Compound, Symmetry, System, Functional, Remark, Maximum zone-center phonon frequency (no LO-TO splitting) [cm⁻¹], experiment
ordered Cd0.75Zn0.25S, "P-4m2, No. 115", -, DFT (PBEsol), without LO-TO splitting, 303, -
Hf3VN4, "Pm-3m, No. 221", -, DFT (PBEsol), not the ground state; without LO-TO splitting, 554, -
RhAgCu2, "P4/mmm, No. 123", -, DFT (r2SCAN), without LO-TO splitting, 238, -
CdP2O6, P-31m, -, PET-OMat-S (machine-learned potential), without LO-TO splitting, 872, -
HfMoN2, "P-6m2, No. 187", -, DFT (r2SCAN), without LO-TO splitting, 552, -
TiS, "P-6m2, No. 187", -, GFN1-xTB (tight binding), without LO-TO splitting, 291, -
rutile MgF2, P42/mnm, at 6 GPa, DFT (PBEsol), without LO-TO splitting, 542, "MgF2 (rutile, P42/mnm) at ambient pressure: highest zone-centre phonon 511.2 cm⁻¹ (single crystal, 300 K, Raman spectroscopy)"
ScGaAl2N4, P-42m, -, PW91, without LO-TO splitting, 691, -
ScAg2Ga, "Fm-3m, No. 225", -, DFT (LDA), without LO-TO splitting, 226, -
SnTe, R3m, -, DFT (PBEsol), without LO-TO splitting, 35, "SnTe (rock salt, Fm-3m): zone-centre TO phonon 3.2 meV (4 K)"
WPtSi, F-43m, -, PET-OMat-S (machine-learned potential), without LO-TO splitting, 204, -
TiRuNiSi2, "I-4m2, No. 119", -, PET-OMAD-S (machine-learned potential), without LO-TO splitting, 557, -
B1 ScSb, -, at 3 GPa, PET-OMAD-S (machine-learned potential), without LO-TO splitting, 231, -
YGa2, "P6/mmm, No. 191", -, DFT (PBEsol), without LO-TO splitting, 275, -
HfTaCN, "P4/mmm, No. 123", on the lattice of TiTaCN, MACE-MPA-0 (machine-learned potential), without LO-TO splitting, 637, -
zircon LuVO4, -, at 3 GPa, PET-OMAD-S (machine-learned potential), without LO-TO splitting, 877, LuVO4 (I41/amd) at ambient pressure: highest zone-centre phonon 899 cm⁻¹ (Raman)
NiAs-type PdTe, -, at 2 GPa, rev-vdW-DF2, without LO-TO splitting, 174, -
TiPtCoAl, "P4mm, No. 99", -, DFT (PBEsol), without LO-TO splitting, 398, -
NbTaW2, Cmm2, -, DFT (r2SCAN), without LO-TO splitting, 213, -
full-Heusler HfNi2Sn, "Fm-3m, No. 225", -, PET-OMAD-S (machine-learned potential), without LO-TO splitting, 173, -
zinc-blende CdS, F-43m, "+4.5% biaxial strain in the (001) plane, other dimensions held", DFT (PBEsol), without LO-TO splitting, 198, "CdS (F-43m): highest zone-centre phonon 246 cm⁻¹ (film, 4.1 nm, 100 K, in situ resonant Raman)"
wurtzite AlP, -, -, PET-OMAD-S (machine-learned potential), without LO-TO splitting, 432, -
BaGe2, "P-3m1, No. 164", -, DFT (LDA), without LO-TO splitting, 217, -
rock salt LaP, -, at 4 GPa, BLYP, without LO-TO splitting, 163, -
SnGeSi4, "I-4m2, No. 119", +3% biaxial strain in the (001) plane, DFT (PBEsol), without LO-TO splitting, 431, -
PdAgSn2, "P-3m1, No. 164", -, PET-OMat-S (machine-learned potential), without LO-TO splitting, 169, -
β-AgI, -, at 1 GPa, CHGNet 0.3.0 (machine-learned potential), doubtful: it relaxed to a cell whose proportions differ from the given one's by over 8%; without LO-TO splitting, 102, "AgI (P63mc): highest zone-centre phonon 112 cm⁻¹ (nanostructure, Raman scattering)"
CaCuN, P63/mmc, -, DFT (PBEsol), without LO-TO splitting, 284, -
Al2S3, "Cc, No. 9", -, DFT (PBEsol), without LO-TO splitting, 498, -
AgCuSn, "R3m, No. 160", -, DFT (PBEsol), without LO-TO splitting, 191, -
B2 MgAu, -, -1.6% uniaxial strain along [001], EAM (force field), without LO-TO splitting, 257, -
hexagonal WSi2, "P6422, No. 181", -, DFT (PBEsol), without LO-TO splitting, 419, "WSi2 (I4/mmm): highest zone-centre phonon 450 cm⁻¹ (film, Raman scattering)"